DFT results

crystal, space group, system, theory, remark, result, experiment
Ru9Pt, P-6m2, -, MACE-MPA-0 (machine-learned potential), -, elastic modulus C44 155.3 GPa; Poisson's ratio (Voigt–Reuss–Hill average) 0.262; polycrystalline P-wave velocity 6.699 km/s; polycrystalline shear wave velocity 3.803 km/s; elastic-constant Debye temperature TD 522.0 K, -
CaAl2S4, I422, under uniaxial strain of -1.6% in the [100] direction, DFT (LDA), -, theoretical band gap 3.2 eV, "CaAl2S4 (Fddd): optical gap 4.83 eV (at 13 K, by optical absorption, on a single crystal)"
C10H8Br2Cl2Bi2Pt, P-1, -, r2SCAN+D3(BJ), -, atomic volume 15 Å³/atom, -
Pt7Ge, Fm-3m, -, DFT-PBEsol, -, mean density of states in a window of roughly ±0.2 eV centred on EF 1.075 states/eV per atom, -
Hf2RuPdAs2, I-42d, -, DFT-PBEsol, doubtful: the gap is so narrow that the bands may be inverted, electron effective mass 0.15 mₑ, -
Lu2IrCo, P4/mmm, at 2.5 GPa, DFT-PBEsol, -, atomic volume 17 Å³/atom, -
YSc2Se3, P-3m1, -, DFT-PBEsol, -, mean density of states in a window of roughly ±0.2 eV centred on EF 0.551 states/eV per atom, -
SeO2, Pmc21, +1% biaxial strain in the (010) plane, HSE06+D3, -, atomic volume 15 Å³/atom, "unstrained SeO2 (P42/mbc): volume 14.58 Å³/atom (139 K, diffraction)"
ReMn2Ga, Fm-3m, -, MACE-MPA-0 (machine-learned potential), -, atomic volume 13 Å³/atom, -
KLaTe4, P4/nbm, -, PET-OMat-S (machine-learned potential), -, bulk modulus B 23 GPa, -
Rh3Zn2Sb, P-3m1, "uniaxial [11-20] strain of -2.4%, laterally clamped", mBEEF, -, theoretical band gap 0.0 eV, -
Sr2Cu3O5, Immm, "-2.25% biaxial strain in the (001) plane, other dimensions held", DFT-PBEsol, doubtful, E(ε) − E(0) 12.75 meV per atom, -